Computed values

Compound  Space group  System  measured  Theory  Remark  Result
monoclinic Al1 Nb1 O3(0 1 1)  P2<sub>1</sub>  -  -  r2SCAN  may be polar  surface energy 1.71 J/m^2
trigonal Mn1 N3 Ti2  P-3m1  -  -  r2SCAN  -  largest site-resolved magnetic moment 3.46 μ_B; magnetization 0.00 T; absolute value of the spin polarization at E<sub>F</sub> 0.00 %; min(E<sub>non</sub>-FM) − E<sub>FM</sub> -55 meV per magnetic atom
β-InSe  -  -  band gap = 1.34 eV (single crystal, 17 K, optical absorption edge)  HSE06  -  calculated band-gap energy 1.08 eV
LaSn3  P63/mmc  -  LaSn3 (AuCu3 type, Pm-3m): formation enthalpy = -60.6 kcal/mol; LaSn3 (Pm-3m): volume = 27.34 Å³/atom (diffraction)  a learned potential, on a structure that the potential relaxed and DFT didn't  -  volume of the MLFF-optimized structure without DFT optimization 26.91 Å³ per atom; E<sub>f</sub> (MLIP energy and geometry, not DFT-relaxed) -0.575 eV atom⁻¹; ΔE<sub>MLIP</sub> vs. competing phases (MLIP-relaxed, not DFT-relaxed) 55 meV/atom
tetragonal H1 Mg8 N6 Na2 P8 Rb1 Th6  I4/mmm  -  -  r²SCAN+rVV10  -  rigidity modulus 37 GPa; Young modulus 93 GPa
monoclinic La1 Nb7 O12  P2<sub>1</sub>/c  -  -  r2SCAN  -  net magnetization 0.00 Bohr magnetons per atom
ZrSn2  P6222  (11-20) surface  -  r2SCAN  -  surface energy 1.18 J/m^2
rhombohedral Pt1 Ru2(0001)  R-3m  -  -  r2SCAN  -  vacuum work function 5.45 eV
La3Th2Ti2N8  I4/mmm  -  -  r2SCAN  -  enthalpy of formation -1.68 eV atom⁻¹
Zn2Sn2AsP3  C2  -  -  r²SCANh  -  calculated minimum direct band gap 1.52 eV; calculated SOC-corrected band gap 1.49 eV; mass density 4.81 g/cm³; decomposition energy (negative if stable) 3 meV/atom
triclinic Cu1 O6 V2  P-1  -  -  r²SCAN+U+rVV10  -  rigidity modulus 48 GPa; Young modulus 120 GPa
chalcopyrite LiAlTe<sub>2</sub>(1 0 1)  -  against: water  -  HSE06, as a correction to r²SCAN+rVV10  from the mean of two faces 0.9 eV apart; about 0.3 eV more on a face of like energy  HSE06 ionisation potential (IP) 5.85 eV; electron affinity (EA) from the HSE06 hybrid functional 2.77 eV